We ran r²SCAN on Zr5Pb3 (P63/mcm) and found that its average volume per atom is 23.6 A^3/atom. In the lab, it shows a volume of 23.04 Å³/atom (diffraction).
We ran LAK on orthorhombic iridium monosilicide and found that its average volume per atom is 14.3 A^3/atom. Experiment gives IrSi (Pnma) a volume of 13.99 Å³/atom (diffraction).
When Cu6Sn5 (C2/c) is calculated with r²SCAN+D3, the average volume per atom is 17.3 A^3/atom. Experimentally, it has a volume of 17.78 Å³/atom (diffraction).
We ran PBE0 on thio-LISICON Li4GeS4 and found that its average volume per atom is 18.6 A^3/atom. In experiments on it, the volume is 18.59 Å³/atom (diffraction).